Computed values

r2SCAN meta-GGA predicts that BaLa4Si3O13 (P21/m) has a density of 5.34 g/cm³, an energy above competing phases of 9 meV/atom and a cohesive energy of 6.81 eV/atom.
r2SCAN meta-GGA gives LiMgCuGa (F-43m) (spin-orbit: if heavy) a phonon-limited resistivity at 300 K along the best direction in r2SCAN, with any correction for spin-orbit coupling of 5.82 μΩ cm, a ratio of the highest to the lowest resistivity by direction in r2SCAN, with any correction for spin-orbit coupling of 1.00, a phonon-limited resistivity at 77 K by Ziman's formula in r2SCAN, with any correction for spin-orbit coupling of 0.86 μΩ cm, a rise of the phonon-limited resistivity with temperature at 300 K in r2SCAN, with any correction for spin-orbit coupling of 0.375 % per K, a Drude lifetime of the electrons at 300 K in r2SCAN, with any correction for spin-orbit coupling of 15.6 fs and a plasma energy in r2SCAN, with any correction for spin-orbit coupling of 7.34 eV.
r2SCAN meta-GGA predicts that ordered Rb0.5Na0.5Au2 (F-43m) has a volume of 22.0 Å³/atom.
r2SCAN meta-GGA predicts that CaLu2O4 (Fd-3m) has a bulk modulus of 130 GPa.
Boltzmann equation in the hybrid HSE06 predicts that GaCrF6 (P312) (temperature: 300) has a mean width of the phonons, as a share of their frequency, at 300 K by the Boltzmann equation in HSE06 of 1.35 % and a share of the lattice thermal conductivity that is tunnelling between modes at 300 K by the Boltzmann equation in HSE06 of 2.04 %.
ensemble Monte Carlo (on r²SCAN's valleys corrected by HSE06) gives GaSCl (P3m1) (bands: hse06, direction: fastest, kelvin: 300, field: 100, length: 50) a mean velocity of electrons over their first 50 nm at 100 kV/cm of 1.16 10⁷ cm/s and an electron mobility along the field by Monte Carlo of 140 cm²/(V s).
r²SCAN+rVV10 predicts that orthorhombic CaBr2 has a formation energy of -2.30 eV/atom. As measured, it has a formation enthalpy of -683 kJ/mol (298.15 K, solution calorimetry).
r2SCAN meta-GGA predicts that Sc6SiS5 (C2/m) has a ratio of the second-greatest to the greatest of the three principal plasma energies of 0.94, a share of sunlight that a flat surface absorbs of 47 %, a transmittance of daylight through a film 200 nm thick of 0.00 %, a plasmonic quality −ε1/ε2 at 555 nm of 0.00, a reflectance at 555 nm of 27 % and a contrast of the reflectance between polarisations at 555 nm of 4 points.